Calculated properties

Crystal, Space group, System, Method, Remark, Result, experimental value
roquesite (CuInS2), -, -, GGA-PBEsol, -, cell volume per atom 21 A^3/atom, volume 21.04 Å³/atom (diffraction)
orthorhombic Ge1 Hf1 O8 Si2, Cmm2, P = 3 GPa, r²SCAN-L, -, computed Eg^dir 3.041 eV, -
Na2TiF6, P-62m, on the lattice of Na2ZrF6, GGA-PBEsol, without LO-TO splitting, maximum zone-center phonon frequency (no LO-TO splitting) 486 cm⁻¹, -
hexagonal B1 Ir3 Na1, P6/mmm, -, GGA-PBEsol, -, density of states within about 0.2 eV of the Fermi energy 0.872 states/eV per atom, -
monoclinic Mg1 Pb3 Se6 Sn2, C2/m, P = 4 GPa, rev-vdW-DF2, -, computed band gap 0.0 eV, -
triclinic Cl5 Co1 F1 Sn1, P1, -, r²SCAN, -, lowest Γ-point phonon frequency excluding acoustic modes (imaginary reported as negative) 85.33 cm⁻¹, -
MgZr2Au, P4mm, -, HSE, -, density of states within about 0.2 eV of the Fermi energy 0.297 states/eV per atom; mean magnitude of the group velocity on the Fermi surface 6.119 10⁵ m/s, -
CdZn4S5, R3m, -, PET-OMAD-S (machine-learned potential), -, formation energy per atom -0.8 eV/atom, -
La2AgAuIn2Ga4, C2, -1.6% biaxial strain in the (001) plane, GGA-PBEsol, -, "density of states within about 0.2 eV of the Fermi energy 0.309 states/eV per atom; strain energy 5.529 meV/atom; average in-plane normal stress (+ tensile, − compressive) -2.642 GPa", -
Mo3W5, I-4m2, -, GGA-PBEsol, without LO-TO splitting, maximum zone-center phonon frequency (no LO-TO splitting) 246 cm⁻¹, -
tetragonal Ca1 Ru1 Si2, P4/mmm, -, optB88-vdW, -, computed band gap 0.0 eV, -
tetragonal Cu1 F1 S1 Sr1, P4/nmm, -, optB88-vdW, -, formation energy per atom -2.3 eV/atom, -